Calculated properties

Li₂TaNbN₄(010) slab in No. 12, 4.6 Å thick film
functional: WC
workfunction: 3.98 eV

Janus SnSSe in P3m1, sheet, 3 layers
functional: HSE06@PBE
calculated smallest valence-to-conduction band gap at the same k-point: 1.684 eV

niobium diselenide in No. 194, two-dimensional crystal, 1-layer
functional: PET-OMat-S (machine-learned potential)
remark: doubtful: it includes the strain energy of another functional's geometry
ΔEf: -0.84 eV/atom

TaNbC2 in P4/mmm, (110) surface, 8.9 Å film
functional: PBEsol
mean distance to the closest neighbouring atom: 2.128 Å
slab thickness between the outermost nuclei: 6.760 Å
min. internuclear distance: 2.041 Å

NiAs-type AuSn(101̄0) slab, 11.3 Å thick film
functional: PET-OMAD-S (machine-learned potential)
specific surface energy: 0.67 J m⁻²

In₃Ga₄P₅As₂ in No. 8, neutral P vacancy (V_P) (site 3 of 5), 28 atoms per supercell, pure elements as reference
functional: PET-MAD-S 1.6 (machine-learned potential)
E_f: 2.56 eV

BiSbSeTe₂, two-dimensional crystal
functional: PBEsol
EA: 4.49 eV

CaPbS₂ in No. 166
functional: PBEsol
softest optical mode frequency at q = 0 (negative if unstable): 75.52 cm^-1
average ε∞: 7.737

C49 titanium disilicide
functional: PET-OMat-S (machine-learned potential)
V/N: 14.4 Å^3/atom
experimental value: TiSi2 (Fddd): volume = 14.14 Å³/atom (diffraction)

ZnPS₃ in No. 12, two-dimensional crystal, 1-layer
functional: PBEsol+D3
IP: 5.97 eV

Pd₆Si₂Ge in No. 174
functional: PET-OMAD-S (machine-learned potential)
B0: 181 GPa

HfTi4N5 in R-3m
functional: PBEsol
average DOS within approximately ±0.4 eV of the Fermi level: 0.395 states/eV per atom

Sc₂GaAlN₄(110) slab in No. 123, 8.7 Å thick film
functional: PBE
remark: doubtful: it includes the strain energy of another functional's geometry
specific surface energy: 0.85 J m⁻²

K₂TaSbO₆ in No. 123, N incorporated on the O sublattice (N_O) (next to 2 Ta), x_N = 8.33%
functional: r2SCAN
total spin moment per cell: 1.031 μB
highest spin magnetic moment among all atomic sites: 0.642 μB

TaW₂(101̄0) slab in No. 164, 15.8 Å thick film
functional: PBEsol
workfunction: 4.25 eV

boron nitride in No. 42, C incorporated on the N sublattice (C_N), +0.75% biaxial strain in the (010) plane, 1/12 doping
functional: rev-vdW-DF2
total spin moment per cell: 0.999 μB
highest spin magnetic moment among all atomic sites: 0.273 μB

VTaC₂ in No. 174
functional: revPBE
V/N: 11.2 Å^3/atom

BiSbTe₃ in No. 12, two-dimensional crystal, 1-layer
functional: PBE+D3(BJ)
energy of cleavage: 0.46 J m⁻²

β-BaZn2As2 in I4/mmm
functional: PBEsol
average DOS within approximately ±0.4 eV of the Fermi level: 0.078 states/eV per atom

ordered W₀.₅Mo₀.₅O₃ in No. 6, two-dimensional crystal, 1-layer
functional: LDA
remark: doubtful
IP: 9.05 eV

hexagonal H₂CdO₂, neutral O self-interstitial (Oᵢ), (0001) biaxial strain ε = -1.6% (indexed on the ordered crystal's axes), 45 atoms per cell, elemental reference states
functional: rSCAN
remark: doubtful: it includes the strain energy of another functional's geometry
E_f: 1.25 eV

Ga2TeSe in R3m, sheet, 1 layer
functional: PBE+rVV10L
remark: doubtful
IP: 5.09 eV

Ga₃PAs₂ in No. 44, neutral P on the Ga site (P_Ga) (next to 3 As and 1 P), 30 atoms per supercell, pure elements as reference
functional: PBEsol
E_f: 2.50 eV

RuNiSi₂ in No. 4
functional: PBEsol
min. internuclear distance: 2.353 Å